RuCo2GeSi2 (#38) / DFT (PBEsol) / electronic DOS in a window of about ±0.2 eV centered on the Fermi energy 0.609 states/eV per atom / electron spin polarization in an energy window around EF -30.17 % / largest single-site spin moment (m_max) 0.673 μB
URh2Si2 (#69), +2.25% biaxial strain in the (110) plane / SevenNet-l3i5 (machine-learned potential) / mean atomic volume 16.8 Å3/atom; vs experimental value: unstrained URh2Si2 (I4/mmm): volume = 16.10 Å³/atom (diffraction)
Bi4As3Se (Pm) / DFT (PBEsol) / bulk modulus B 51 GPa
C22H18O2 (#2), at 0.5 GPa / CHGNet 0.3.0+D3(BJ) (machine-learned potential) (remark: doubtful: it relaxed to a cell whose proportions differ from the given one's by over 8%) / lowest optical phonon frequency at Γ (imaginary shown as negative) 25.51 cm⁻¹
Ni2Cu (#71) / r²SCAN-L / mean atomic volume 11.0 Å3/atom
C8H8O2Te2 (P-1), at 3 GPa / HSE06+D3(BJ) / calculated electronic band gap 0.00 eV
rock-salt neptunium monoantimonide / r2SCAN meta-GGA / E_f -0.82 eV/atom
K2NiF4-type Ca2GeO4 (I4/mmm), +1.5% biaxial strain in the (100) plane / TASK / average electron effective mass 0.48 m_0
K4ThSe4 (#12) / HSE06 hybrid DFT / average electron effective mass 0.47 m_0
1T-silicon ditelluride / HISS / calculated electronic band gap 0.00 eV
AlO (Imm2), -3% biaxial strain in the (010) plane / DFT (PBEsol) (remark: doubtful) / average electron effective mass 0.51 m_0
Ga2TeSe (P63mc), -1.6% biaxial strain in the (0001) plane / PET-OMat-S+D3(BJ) (machine-learned potential) / E_strain 4.264 meV per atom / mean in-plane stress (negative in compression) -1.621 GPa